Computed values

NbVAu2 in P4/mmm, -1.5% biaxial strain in the (110) plane by optPBE-vdW -> lowest zone-centre optic mode frequency (negative when imaginary) 75.64 1/cm
CaAuZn₂Si in I4mm by HISS -> average DOS within approximately ±0.2 eV of the Fermi level 0.257 states/eV per atom
AuAsCO in P2₁/m by rVV10 -> ρ_calc 5.786 g/cm^3, mean NN distance 1.686 Å, lattice parameter along the a axis 4.648 Å, b-axis length 5.907 Å, length of lattice vector c 6.519 Å, conventional unit-cell parameter β 105.9 °
wurtzite CdSe, [11-20] axis strained uniaxially by +0.75% by PET-MAD-S 1.6 (machine-learned potential) -> volume per atom 29 Å^3/atom [experimental value: unstrained CdSe (P63mc): volume 28.05 Å³/atom (diffraction)]
HgZn₃S₃Te in P3m1 by r²SCAN -> volume per atom 23 Å^3/atom
NaSr₂LaSe₄ in P2/m, -1.5% (001) biaxial strain by r²SCAN -> distance from selenium to the furthest atom in its first coordination sphere 3.133 Å, relative change in the (001) interplanar spacing 1.183 %
HgZn₄SSe₄ in R3m by PBEsol -> G_VRH 25.15 GPa, Hill Young's modulus E_H 66.60 GPa, elastic constant C11 99.65 GPa, elastic constant C12 43.39 GPa, elastic constant C13 41.02 GPa
LiCd₂AlSe₄ in I-4, pressurized to 2 GPa by HLE16 -> average electronic part of the relative permittivity 4.576, direction-averaged n(0) 2.139, optical birefringence (extraordinary minus ordinary) -0.029